Simulation summary

- BaLaC<sub>4</sub> [No. 12]: DFT-r2SCAN formation energy per atom -0.18 eV atom⁻¹
- RuPt<sub>2</sub> [No. 129]: r2SCAN+rVV10 mean imaginary relative permittivity ε″ due to interband transitions in the 800–2500 nm range 98.4, mean absorption cross section per unit volume of a small sphere in water at wavelengths from 700 to 1350 nm 1.5 μm² per μm³, mean absorption cross section per unit volume of a small sphere in water at wavelengths from 400 to 700 nm 8.1 μm² per μm³
- copper(II) thiocyanate [No. 2]: DFT-HSE06 calculated minimum direct band gap 2.24 eV [lab value: band gap 1.3 eV (triclinic chain structure, powder, diffuse reflectance)]
- rhombohedral perovskite rubidium germanium iodide: r2SCAN+rVV10 calculated density 4.34 g cm⁻³, cohesive energy per atom 2.71 eV atom⁻¹
- CaPt<sub>3</sub>O<sub>6</sub> [No. 65]: DFT-r2SCAN bulk modulus 207 GPa
- MgPdSn [R-3m]: DFT-r2SCAN total magnetic moment per atom 0.00 Bohr magnetons per atom
- HfTa<sub>2</sub>As<sub>2</sub>Se [No. 187], (0001) face: DFT-r2SCAN work function φ 5.01 eV
- Hf<sub>2</sub>ZrB<sub>2</sub>C<sub>2</sub> [No. 166], spin-orbit: if heavy: Ziman's formula (on r2SCAN's electron-phonon coupling, with PBEsol's spin-orbit correction) phonon-limited (1/ρ)(dρ/dT) at T = 300 K 0.510 % per K
- Ge<sub>3</sub>P<sub>4</sub> [No. 121]: DFT-r2SCAN average volume per atom 20.6 Å^3/atom
- CsNi<sub>2</sub>CoO<sub>6</sub> [No. 162], temperature: 600, bands: hse06, carriers: electrons, doping: 19: perturbation theory (r2SCAN+U) high-frequency dielectric constant used as input to AMSET 5.7
- MoON [No. 109]: DFT-r2SCAN bulk modulus 211 GPa
- PtTe [No. 186]: DFT-PBEsol intrinsic (phonon-limited) resistivity along the easy transport direction at 300 K 18.54 μΩ·cm, maximum-to-minimum directional resistivity ratio 3.95, phonon-limited electrical resistivity at 77 K from the Ziman formula 5.19 μΩ·cm, phonon-limited (1/ρ)(dρ/dT) at T = 300 K 0.344 % per K, electron mean free time in the Drude model at 300 K 9.3 fs, plasma frequency (PBEsol) 4.61 eV
- RbCrN<sub>2</sub> [No. 227]: DFT-PBEsol formation energy per atom -0.56 eV atom⁻¹
- WMoO<sub>6</sub> [No. 2]: r2SCAN+U modulus of elasticity in shear 41 GPa, Young's modulus 92 GPa
- ScPd<sub>2</sub>Si [No. 63]: DFT-r2SCAN total magnetic moment per atom 0.00 Bohr magnetons per atom
- V3WS6 [P6322]: r2SCAN+rVV10 calculated density 5.35 g cm⁻³, E<sub>compound</sub> − E<sub>competing</sub> phases 97 meV atom⁻¹, cohesive energy per atom 5.27 eV atom⁻¹
- Hg<sub>3</sub>MoO<sub>4</sub> [No. 15]: DFT-HSE06 calculated minimum direct band gap 2.00 eV, bandgap calculated with spin–orbit coupling (SOC) 1.14 eV
- Cu<sub>5</sub>NiGa<sub>2</sub>S<sub>8</sub> [No. 119]: DFT-r2SCAN calculated density 4.48 g cm⁻³, E<sub>compound</sub> − E<sub>competing</sub> phases 16 meV atom⁻¹, cohesive energy per atom 3.86 eV atom⁻¹, density of states at the Fermi energy 0.60 per eV per atom
- LiBeP [P63mc]: DFT-r2SCAN average volume per atom 12.0 Å^3/atom [lab value: LiBeP (P4/nmm): volume 13.15 Å³/atom (diffraction)]
- AgCuInGaTe4 [I-4], temperature: 300: Boltzmann equation in PET-MAD, on a structure that the potential relaxed and DFT didn't coherence fraction κ<sub>C</sub>/κ<sub>L</sub> at 300 K (MLIP, BTE) 1.89 %, proportion of heat-carrying phonon scattering due to 4-phonon interactions at 300 K (Peierls-Boltzmann equation, machine-learning force field) 17.2 %, MFP below which phonons contribute 50% of κ<sub>lat</sub> at 300 K (ML potential, BTE) 102.3 nm, lattice thermal conductivity κ<sub>a</sub> at 300 K (Boltzmann transport, ML potential) 3.61 W/m·K, phononic thermal conductivity κ<sub>ph</sub> parallel to the crystallographic b axis at 300 K from the BTE with a machine learning potential (MLP) 3.61 W/m·K, phonon thermal conductivity along the c axis at 300 K from the BTE with an ML potential 3.35 W/m·K
- LiTaO<sub>2</sub> [No. 194]: DFT-r2SCAN calculated density 9.63 g cm⁻³, E<sub>compound</sub> − E<sub>competing</sub> phases -28 meV atom⁻¹, cohesive energy per atom 6.39 eV atom⁻¹
- Y<sub>4</sub>Ga<sub>2</sub>O<sub>9</sub> [No. 14]: DFT-r2SCAN calculated band gap 4.28 eV
- CAS2 [No. 165]: DD-r2SCANH DD-r2SCANH minimum direct gap minus fundamental gap 0.00 eV
- TaSiN3 [C2/m]: DFT-r2SCAN average volume per atom 10.8 Å^3/atom